Calculated properties

## monoclinic O5Y2Zr [P21/c]
DFT-r2SCAN results
r2SCAN high-frequency relative permittivity: 4.21

## triclinic HgO3Te [P-1]
r2SCANh results
magnetic moment per atom: 0.0 μB per atom

## trigonal Hf2Mn3Ta(10-10) slab [P-3m1], no spin
DFT-PBEsol results
surface energy γ: 3.0 J/m2

## monoclinic CsN2P [C2/c]
phonons at Γ and the response to a field (r2SCAN) results
static dielectric constant used in AMSET: 8.3
effective POP energy: 24 meV

## monoclinic C3Nb2Ti [C2/m]
DFT-PBEsol results
modulus of rigidity: 214 GPa
Young's modulus: 519 GPa

## cubic AsB
DFT-r2SCAN results
V/N: 14 A^3/atom
observed: volume 13.63 Å³/atom (diffraction)

## orthorhombic Ge3Nb3Sc2 [Amm2]
DFT-r2SCAN results
formation enthalpy: -0.7 eV/atom

## monoclinic Pd5Te2(20-1) slab [C2/m]
r2SCAN+rVV10 results
work function φ: 4.6 eV